formula  space group  case  method  volume [Å^3/atom]  lab value
Zn$_{2}$PI  R3m  at 1.5 gigapascals  PET-MAD-S 1.6+D3(BJ) (machine-learned potential)  24  -
ordered CaZr$_{0.5}$Ti$_{0.5}$O$_{3}$  P4/mmm  -  rigid-ion Morse (force field)  13  -
SnGe  I-4m2  +2.4% biaxial strain in the (001) plane  r²SCAN  30  -
ordered Ge$_{0.1}$Si$_{0.9}$  R3m  uniaxial strain ∥ [0001]: +1.6%  PET-OMAD-S (machine-learned potential)  20  -
TaTiBa$_{2}$O$_{6}$  P4/mmm  -  GGA-PBE  14  -
Al$_{2}$NiRu  P4/mmm  -1.5% biaxial strain parallel to (001)  PET-OMat-S (machine-learned potential)  13  -
Fe  Fm-3m  -  AM05  10  volume 11.58 Å³/atom (diffraction)
Ti$_{2}$Al$_{3}$N$_{3}$O$_{4}$  I-4m2  at 8 gigapascals  PET-OMAD-S (machine-learned potential)  10  -